Simulation summary

* SnGeSe2 [Pmc21], sheet, 1 layer: DFT (LDA) (remark: doubtful) valence band maximum below the vacuum level 4.6 eV
* SnS$_{2}$, 2D form: PBE+D3 valence band maximum below the vacuum level 7.1 eV
* Sr2TiSnO6 [I4/m], (100) surface, 8.4 Å film: DFT (r2SCAN) valence band maximum below the vacuum level 6.5 eV
* ZrO2, (100) film, about 8 Å thick: HSE06@PBE valence band maximum below the vacuum level 8.5 eV
* trirutile-type MgTa$_{2}$O$_{6}$ (100), 7.1 Å slab: DFT-PBEsol valence band maximum below the vacuum level 8.0 eV
* AlBN$_{2}$ (010) [#26], 20.1 Å slab: vdW-DF valence band maximum below the vacuum level 5.2 eV
* LaSi$_{2}$NbO$_{8}$ (100) [#119], 3.4 Å slab: DFT-PBE valence band maximum below the vacuum level 6.7 eV
* Mg$_{2}$SO (110) [#123], 19.4 Å slab: PBE0@PBE valence band maximum below the vacuum level 7.0 eV
* Bi2InSbS2Te4, Zr substituting for Bi (site 2 of 2) in a sheet, 1 in 4: r²SCAN+rVV10 (remark: doubtful) valence band maximum below the vacuum level 5.0 eV
* CuPt-ordered In$_{2}$AsSb (11-20) [#160], 8.8 Å slab: DFT (LDA) valence band maximum below the vacuum level 4.9 eV
* rock-salt CaSe (001) [#225], 11.9 Å slab: RPBE valence band maximum below the vacuum level 4.6 eV
* Li2SnN2 [P-3m1], (10-11) surface, 5.1 Å film: PBE0@PBE valence band maximum below the vacuum level 4.8 eV
* Tl$_{2}$VCS (11-20) [#187], 3.5 Å slab: DFT (LDA) valence band maximum below the vacuum level 3.9 eV
* ScGaN2 [P3m1], (11-20) surface, 5.0 Å film: DFT (LDA) valence band maximum below the vacuum level 4.8 eV
* Ga4TeSeS2, sheet: WC valence band maximum below the vacuum level 5.7 eV
* α-GeTe [R3m], (11-20) surface, 6.3 Å film: PBE0@PBE valence band maximum below the vacuum level 5.6 eV
* HgZnSe$_{2}$ (11-20) [#156], 6.2 Å slab: DFT-PBEsol valence band maximum below the vacuum level 5.7 eV
* wurtzite SiGe (10-10) [#186], 10.3 Å layer with hydrogen surface passivation: DFT-PBEsol valence band maximum below the vacuum level 4.4 eV
* GaN, (10-10) surface slab, approximately 8 Å thick, with In on the outermost Ga sites: PBE0@PBE valence band maximum below the vacuum level 5.9 eV
* Cd2PCl [P3m1], (11-20) surface, 4.3 Å film: hybrid DFT (HSE06) valence band maximum below the vacuum level 6.1 eV
* ScAgP$_{2}$S$_{6}$ [#163], 2D form, 2-layer slab: DFT (r2SCAN) valence band maximum below the vacuum level 6.4 eV
* GeS$_{2}$ [#137], 2D form, layer number N = 1: PBE+D3(BJ) valence band maximum below the vacuum level 5.6 eV
* PbBr2 [P-3m1], sheet, 1 layer: rev-vdW-DF2 valence band maximum below the vacuum level 7.2 eV
* alpha-GeSe, 2D form, layer number N = 1: rev-vdW-DF2 valence band maximum below the vacuum level 4.7 eV; vs experimental value: GeSe (orthorhombic (GeS-type, Pnma)): ionisation energy = 5.47 eV (photoemission)